Crystal, Symmetry, experimental value, Method, Result
Pd₄HgSb₁₂(301), Im3̄, -, r²SCAN+rVV10, specific surface energy 0.79 J/m^2
LaAg₈Mn₇F₄₈, P1, -, r²SCAN+U, cell volume per atom 13.2 Å³/atom
LiMg₇GeV₁₅O₃₂, P1, -, r²SCAN+U, incompressibility 169 GPa
HfTaN₂, P6₃/mmc, -, r²SCAN, elastic shear modulus 149 GPa; elastic modulus 385 GPa
Mg₃WN₄, I4̄2m, -, r²SCAN+rVV10, cell volume per atom 12.8 Å³/atom
FeAsO₄, P3₁21, "FeAsO4 (P21/c): ordered moment 4.01 μB (for Fe, 4.2 K, time-of-flight neutron powder diffraction)", r²SCAN+rVV10, maximum local magnetic moment 3.73 Bohr magnetons; spontaneous magnetization 0.00 T; energetic preference for ferromagnetism over the lowest-lying alternative ordering -20 meV per magnetic atom
NaSbSe₂, Fd3̄m, "NaSbSe2 (Fm-3m): band gap 1.3 eV (298 K, approximate)", DD-r²SCANH with spin-orbit coupling, calculated band gap 1.56 eV
Ag₂ZnBe₃Al₂Te₈, P4̄, -, r²SCAN+rVV10, elastic shear modulus 25 GPa; elastic modulus 65 GPa